{"compound": "InBi2SbTe6", "system": "two-dimensional crystal", "method": "GGA-PBEsol", "remark": "doubtful", "IP [eV]": 5.19}
{"compound": "SnSb2Te4", "system": "two-dimensional crystal, +2% biaxial strain in its plane", "method": "GGA-PBEsol", "IP [eV]": 5.01}
{"compound": "TiBi2ScO6", "space_group": "R3", "method": "PET-OMat-S (machine-learned potential)", "Hill-averaged shear modulus GH [GPa]": 39.87, "Young's modulus E in the Hill approximation [GPa]": 106.9, "elastic stiffness coefficient c11 [GPa]": 197.4, "elastic stiffness coefficient c12 [GPa]": 117.6, "elastic stiffness coefficient c13 [GPa]": 80.02, "elastic stiffness coefficient c33 [GPa]": 116.3}
{"compound": "TiSi2O6", "space_group": "C222", "method": "rigid-ion Morse (force field)", "atomic volume [Å³/atom]": 15.5}
{"compound": "cubic SrSnO3", "space_group": "Pm-3m", "method": "MACE-MPA-0 (machine-learned potential)", "Hill-averaged shear modulus GH [GPa]": 85.52, "Young's modulus E in the Hill approximation [GPa]": 213.1, "elastic stiffness coefficient c11 [GPa]": 273.7, "elastic stiffness coefficient c12 [GPa]": 72.69, "elastic stiffness coefficient c44 [GPa]": 76.78, "Poisson's ratio (Voigt–Reuss–Hill average)": 0.246}
{"compound": "ordered SrHf0.5Ti0.5O3", "space_group": "Amm2", "system": "started as Cm", "method": "DFT-LDA", "remark": "doubtful: it includes the strain energy of another functional's geometry", "enthalpy of formation [eV per atom]": -3.58}
{"compound": "Rh2P", "space_group": "Fm-3m", "method": "GGA-PBE", "atomic volume [Å³/atom]": 14.2, "observed": "volume = 13.85 Å³/atom (diffraction)"}
{"compound": "SnSi2C3", "space_group": "Imm2", "method": "r2SCAN+rVV10", "remark": "doubtful: it includes the strain energy of another functional's geometry", "enthalpy of formation [eV per atom]": 0.58}